DFT results

Ca3Hg3Sb4 (I-43d), temperature: 300 | Boltzmann equation in PBEsol | average fractional linewidth Γ/ω at T = 300 K from the phonon BTE with PBEsol force constants: 4.36 %
CoMn5N4 (#123) | Meep, on r²SCAN | wire-grid polarizer extinction ratio at 193 nm: 20.0 dB | wire-grid polarizer transmittance at 193 nm: 27 %
chalcopyrite MgSnSb2, temperature: 300 | Boltzmann equation in r²SCAN | orientation-averaged phonon thermal conductivity at 300 K from r²SCAN Boltzmann transport calculations: 9.72 W m-1 K-1 | lattice thermal conductivity along the least conductive direction at 300 K (BTE, r2SCAN): 9.58 W m-1 K-1 | ratio of largest to smallest principal lattice thermal conductivity at 300 K from the phonon Boltzmann equation at the r²SCAN level: 1.04 | average phonon linewidth-to-frequency ratio at 300 K from the Boltzmann transport equation with r2SCAN: 0.89 % | wave-like tunneling fraction of the lattice thermal conductivity at 300 K from the Boltzmann transport equation with r2SCAN: 0.80 %
ScMnPd2 (#123) | r2SCAN | modulus of elasticity in shear: 37 GPa | elastic modulus (E): 101 GPa
ScHf3C4 (#166) | r2SCAN | atomic volume: 13 Å^3/atom
Cu2AuTaTe4 (#111) | an optimally tuned hybrid (PBE-based, with a spin-orbit correction) | min. direct gap minus Eg (optimally tuned hybrid DFT): 0.69 eV
MoO2F (#152) | r²SCAN+rVV10 | bulk modulus K: 174 GPa
Cu2HgTiSe4 (#121) | r2SCAN | atomic volume: 23 Å^3/atom
BeB2S4 (#7) | r2SCAN | formation energy per atom: -0.7 eV per atom
LiZr4S7(0001) surface (#164) | r²SCAN+rVV10 | specific surface energy: 0.2 J/m^2
MnFeSi2 (#4), double counting: fixed, bands: r2scan, kelvin: 600, wavelength: 5000 | r²SCAN+DMFT at 600 K with a fixed double counting, paramagnetic, from the conductivity under 0.5 eV | DMFT plasma energy from the partial conductivity sum rule with a cutoff of 0.5 eV: 2.70 eV
Sn3Te2Se (Pnma), temperature: 900, bands: hse06, carriers: electrons, doping: 19 | r²SCAN's bands fitted to HSE06's (with spin-orbit coupling) | band gap used in the calculation (HSE06 with spin-orbit coupling): 0.39 eV
Tb4CoFeAlCrO12 (#2) | r²SCAN+rVV10 | atomic volume: 11 Å^3/atom
LuHfPbC (#186) | PBEsol | bulk modulus K: 113 GPa
K2Hf3O6(O2) (#12) | HSEsol | net magnetic moment μ: 0.0 μB per atom
In6Ga2SeS7 (#160) | r²SCAN+rVV10 | net magnetic moment μ: 0.0 μB per atom
Mg4Al2Te7 (P21) | r2SCAN | mass density: 3.98 g/cm3 | energy above the lowest-energy combination of other phases: 21 meV per atom | crystal binding energy relative to isolated atoms: 3.16 eV per atom
WOF3 (P212121) | Boltzmann equation in r²SCAN+U | proportion of κ_lat due to intermode phonon tunnelling at 300 K (Boltzmann transport, r²SCAN+U): 10.30 % | mean fractional phonon linewidth ⟨Γ/ω⟩ at T = 300 K from r²SCAN+U: 2.5 %
Lu3Ga2Al3O12 garnet | r2SCAN | formation energy per atom: -3.2 eV per atom
WMoN (#113) | PBEsol | mass density: 13.78 g/cm3 | energy above the lowest-energy combination of other phases: 57 meV per atom | electronic density of states at the Fermi level N(EF): 0.37 per eV per atom
ZnGa4ON4 (#160) | DD-RSH-CAM with spin-orbit coupling | offset of the lowest direct gap above the band gap calculated with DD-RSH-CAM: 0.00 eV
ferric oxide (Fe2O3) (#12) | r²SCAN+U | modulus of elasticity in shear: 66 GPa | elastic modulus (E): 175 GPa [measured: Fe2O3 (R-3c): shear modulus = 91 GPa, Young's modulus = 228 GPa (298 K)]
SrCN2 (Pnnm) | r²SCANh | formation energy per atom: -1.0 eV per atom [measured: SrCN2 (phase not stated): formation enthalpy = -72.5 kcal/mol (298 K)]
V2O3F (#63) | r²SCAN+U | bulk modulus K: 143 GPa
molybdenum dichloride dioxide (MoO2Cl2) (#9) | r2SCAN | bulk modulus K: 17 GPa
GePS (#62) | r2SCAN | net magnetic moment μ: 0.0 μB per atom
Hf3ZrO (#156) | PBEsol | modulus of elasticity in shear: 48 GPa | elastic modulus (E): 128 GPa
BaBi3O4SeI (Pmn21), (120) surface | r2SCAN (remark: perhaps lowered by a distortion) | specific surface energy: 0.3 J/m^2
PbSn3Se4 (#11), temperature: 300 | derived from AMSET without the carriers' screening of phonons (r²SCAN's bands fitted to HSE06's, with spin-orbit coupling), and from the phonons' Boltzmann equation (r²SCAN+rVV10) | n-type zT_max at 900 K with κ_lat extrapolated from 300 K: 2.36
WTe3O9 (#1) | r²SCAN+rVV10 | atomic volume: 14 Å^3/atom
nickel digermanide (NiGe2) (#225) | r2SCAN | modulus of elasticity in shear: 38 GPa | elastic modulus (E): 103 GPa
Cu3Sc2GaO6 (P63/mcm) | HSE06 | highest Γ-point phonon frequency without LO–TO splitting (HSE06): 752 cm⁻¹ | IR intensity of the strongest mode (HSE06): 5348 km/mol per formula unit | volume-normalised total infrared band strength at the HSE06 level: 54.23 km/mol per Å³ | fraction of the total IR intensity in the strongest line (HSE06): 67 % | frequency ω of the mode with the highest IR intensity at the HSE06 level: 355 cm⁻¹